{"compound": "WOF4", "space_group": "I4", "system": "(110) facet", "method": "r2SCAN+rVV10", "surface energy [J/m²]": 0.14}
{"compound": "Cs4ZnBeSn2Te8", "space_group": "Cc", "method": "r2SCAN meta-GGA", "density [g/cm³]": 4.69, "energy above competing phases [meV/atom]": 2, "cohesive energy [eV/atom]": 2.84}
{"compound": "V2NiO6", "space_group": "C2/m", "method": "r2SCAN+U, with HSE06's ε∞", "static permittivity": 12.9}
{"compound": "GeO2", "space_group": "P-31m", "method": "r2SCAN meta-GGA", "density [g/cm³]": 6.34, "cohesive energy [eV/atom]": 4.88, "experiment": "GeO2 (phase not stated): density 4.228 g/cm³ (298 K), cohesive energy 5.01 eV per atom (heats of formation)"}
{"compound": "Zr2O", "space_group": "Pnnm", "system": "(120) facet", "method": "r2SCAN meta-GGA", "surface energy [J/m²]": 1.77}
{"compound": "beta-InSe", "space_group": "P63/mmc", "system": "temperature: 300", "method": "r2SCAN+rVV10", "lattice thermal conductivity along c at 300 K by the Boltzmann equation in r2SCAN [W/(m K)]": 1.66, "experiment": "InSe (R3m): thermal conductivity 0.76 W/(m K) (along c, 295 K, time-domain thermoreflectance)"}
{"compound": "ZnTlRbSiTe4", "space_group": "C2/c", "system": "temperature: 300", "method": "r2SCAN meta-GGA", "lattice thermal conductivity along c at 300 K by the Boltzmann equation in r2SCAN [W/(m K)]": 0.19}
{"compound": "TiOF", "space_group": "P4/mmm", "method": "r2SCAN, for the best-conducting or the mean polarisation", "energy of the lowest plasmon for the best-conducting or the mean polarisation [eV]": 2.98}